Calculated properties

According to GGA-PBEsol, In₂Zn₂Ag₂Se₃S₃ (P1, no. 1) (remark: doubtful: it relaxed to a cell whose proportions differ from the given one's by over 8%) has a transverse speed of sound in a polycrystal of 1.912 km/s and an elastic Debye temperature of 222.8 K. According to RPA@r²SCAN, ScTiN (P-6m2) has a formation energy of -1.19 eV/atom. According to GGA-PBEsol, Al₅AsSb₄ (R3m, no. 160) (-0.8% isotropic strain within the (0001) plane) has an energy relative to the unstrained cell of 1.399 meV/atom and a mean in-plane stress, positive in tension of -0.979 GPa. According to PBEsol+D3(BJ), NaZnSeH (R-3m) has a hole mass (harmonic mean over directions) of 0.574 m_e. According to r²SCAN, Mg₂SiGeAs₄ (I-4, no. 82) has a theoretical band gap of 1.45 eV. According to PET-OMat-S (machine-learned potential), HgCu₂GeS₂Te₂ (Fmm2, no. 42) has a volume of 24.9 Å³/atom. According to GGA-PBEsol, PtRh₃ (Cmmm, no. 65) has a phonon-limited resistivity at 300 K of 5.8 μΩ cm. According to LDA (VWN), AlY₂Si₂ (Immm, no. 71) (+0.5% isotropic strain within the (001) plane) has a density of states within about 0.2 eV of the Fermi level of 0.502 states/eV per atom. At the r²SCAN level, CdGaCsBr₆ (P312, no. 149) shows a formation energy of -1.32 eV/atom. At the HSE06 level, Zr₂YB₆ (P6/mmm, no. 191) shows a theoretical band gap of 0.00 eV. At the r²SCAN level, GaScIn2N4 (Cm) shows a density of 7.197 g/cm³, a mean distance to the nearest neighbour of 2.203 Å, a lattice constant a of 10.55 Å, a lattice constant b of 3.205 Å, a lattice constant c of 5.543 Å and a β of the conventional cell of 99.83 °. At the HSE06 level, AlInSe₃ (R32, no. 155) (cell parameters taken from InAlS₃) shows a theoretical smallest direct gap of 2.343 eV. According to HSE06, ZrHf₃C (Pm-3m, no. 221) (remark: doubtful) has a density of states within about 0.2 eV of the Fermi level of 0.917 states/eV per atom. At the r²SCAN level, VW₃C₄ (Pmm2, no. 25) shows a density of 13.32 g/cm³, a mean distance to the nearest neighbour of 2.171 Å, a lattice constant a of 2.895 Å, a lattice constant b of 5.591 Å, a lattice constant c of 5.012 Å and a mean distance from the V site to its 6 nearest neighbours of 2.167 Å. According to LDA, SnAu₄Y (P6/mmm, no. 191) (remark: doubtful: it includes the strain energy of another functional's geometry) has a formation energy of -0.46 eV/atom. At the MACE-MPA-0+D3(BJ) (machine-learned potential) level, Zn₂PbCs₂Se₄ (C2/m, no. 12) shows a shear modulus (Hill average) of 16.23 GPa, a Young's modulus (Hill average) of 40.92 GPa, a Poisson's ratio (Hill average) of 0.260, a longitudinal speed of sound in a polycrystal of 2.994 km/s, a transverse speed of sound in a polycrystal of 1.705 km/s and an elastic Debye temperature of 180.8 K. At the GGA-PBEsol level, Hf2Mo2CN3 (P4/mmm) shows an elastic constant C33 of 606.7 GPa, an elastic constant C44 of 107.6 GPa, a Poisson's ratio (Hill average) of 0.285, a longitudinal speed of sound in a polycrystal of 6.683 km/s, a transverse speed of sound in a polycrystal of 3.663 km/s and an elastic Debye temperature of 551.0 K. According to rev-vdW-DF2, InAlNSb (R3m) (remark: doubtful: it includes the strain energy of another functional's geometry) has a formation energy of -0.05 eV/atom. According to HSE06, SnCaSSe (Pmm2, no. 25) (cell parameters taken from SrSnSSe) has a theoretical smallest direct gap of 0.727 eV. At the HSE03+SOC level, Sn2HfTe6 (C2/m) (on the lattice of Sn2TiTe6) shows a density of states within about 0.2 eV of the Fermi level of 0.505 states/eV per atom. According to r²SCAN, rutile GeO2 (P42/mnm) (-1.5% biaxial strain in the (110) plane) has a volume of 9.1 Å³/atom. Experimentally, unstrained GeO2 (P42/mnm) has a volume of 9.22 Å³/atom (diffraction). At the r²SCAN+D3(BJ) level, CsMgAgSe2 (Cmme) (on the lattice of CsMgAgS2) shows a theoretical band gap of 2.44 eV. According to HSE06, Mg₅Se₂Te₃ (I-4m2, no. 119) has a mean electron effective mass of 0.20 m_e. At the r²SCAN level, CdCaAsH (P6₃mc, no. 186) shows a mean electron effective mass of 0.48 m_e.